First-principles data

With PBEsol, we obtain for OsCaBaO₆ in P3 (remark: doubtful: two programs disagree under PBEsol) a mean electronic dielectric constant ε∞ of 7.224 and an isotropically averaged refractive index n(λ → ∞) of 2.688. Calculations on InCaAsO in P6₃mc with r²SCAN (remark: doubtful) yield a static dielectric constant ε0 of 14.9. With MACE-MPA-0 (machine-learned potential), we obtain for Ni₄SrO₈ in R3̄m (remark: doubtful: the cell is unstable against strain in DFT) a second-order elastic constant C44 of 36.81 GPa, a ν (Hill average) of 0.321, an aggregate compressional wave velocity VP of 6.809 km/s, a vt (polycrystal) of 3.499 km/s and an elastic Debye temperature θD of 498.4 K. With r²SCAN+D3(BJ), we obtain for YClBr₂ in C2/m (+1.5% isotropic strain within the (001) plane) an E(ε) − E(0) of 1.813 meV atom⁻¹ and an avg. in-plane stress (+ = tension) of 0.559 GPa. Calculations on ordered In₀.₅Al₀.₂₅Ga₀.₂₅O in C2 with PBEsol yield an E_f of -1.61 eV per atom. Calculations on YAlF6 in Fm-3m (+1.5% biaxial strain in the (001) plane) with r²SCAN yield a calculated Eg of 8.02 eV. Calculations on Ca₃WO₆ (tricalcium tungstate) in C2/m (-1.5% strain applied along the [100] axis) with HSE06 yield a calculated Eg of 4.63 eV. In the lab, unstrained Ca3WO6 (P21/c) shows a band gap of 3.6 eV (powder, diffuse reflectance). With PBEsol, we obtain for SrKI₃ in Cmcm a lowest Γ-point phonon frequency excluding acoustic modes (imaginary reported as negative) of 20.34 cm-1, a mean electronic dielectric constant ε∞ of 3.515 and an isotropically averaged refractive index n(λ → ∞) of 1.875. Calculations on ordered MgSb₁.₅As₀.₅ in C2 with optB86b-vdW yield a cell volume per atom of 28.8 Å³/atom. Calculations on Pt₂WCr in C2/m with PBEsol yield a cell volume per atom of 14.3 Å³/atom. With MN12-SX, we obtain for calcite (calcium carbonate) (ε_biax = +2.25% in the (101̄0) plane, all other strains zero) a calculated minimum direct band gap of 7.107 eV. Calculations on Cd3ZnSe3Te in Pm (-2.4% biaxial strain in the (010) plane) with r²SCAN (remark: without LO-TO splitting) yield a highest optical phonon frequency at Γ of 220 cm-1. With r²SCAN, we obtain for IrNbTa₂ in P4₂/mmc a lattice parameter along the a axis of 5.160 Å, a length of lattice vector c of 5.110 Å, a ρ_calc of 15.79 g/cc and an avg. NN distance rNN of 2.641 Å. With PBEsol, we obtain for Zn₂Si₂Bi₃Sb in C2 a bulk modulus of 48 GPa. With WC, we obtain for Zn₂CdSe₃ in P3m1 a calculated Eg of 0.66 eV. With r²SCAN, we obtain for anatase titanium(IV) oxide (+1.6% strain along the [001] axis, no transverse cell relaxation) (remark: without LO-TO splitting) a highest optical phonon frequency at Γ of 624 cm-1. When unstrained TiO2 (anatase, I41/amd) is measured, the highest zone-centre phonon is 639 cm⁻¹ (powder, Raman). Calculations on CdHgS2 in C2 (-1.2% biaxial strain in the (010) plane) with r²SCAN yield a perpendicular strain ε⊥ along the (010) normal of 1.085 %. Calculations on CuSrGe in I4₁md with r²SCAN yield a cell volume per atom of 22.9 Å³/atom. With LDA, we obtain for ScSbO₄ in P2₁/c an E_f of -2.71 eV per atom. Calculations on RuNbSi in P6̄m2 (+2% isotropic strain within the (101̄0) plane) with BLYP yield a cell volume per atom of 16.1 Å³/atom. Calculations on Ru₂ZrSi in Fm3̄m (P = 1.5 GPa) with PET-MAD-S 1.6 (machine-learned potential) yield a cell volume per atom of 14.5 Å³/atom. Calculations on ordered Zr₀.₅Ti₀.₅CoCuIn in P4̄m2 with PBEsol (remark: without LO-TO splitting) yield a highest optical phonon frequency at Γ of 237 cm-1. With PET-OMAD-S (machine-learned potential), we obtain for InGa3As4 in Pmm2 (+0.5% biaxial strain in the (010) plane) a lowest Γ-point phonon frequency excluding acoustic modes (imaginary reported as negative) of 50.58 cm-1. Calculations on InZr₂N in R3m with MS-B86bl yield a cell volume per atom of 17.5 Å³/atom.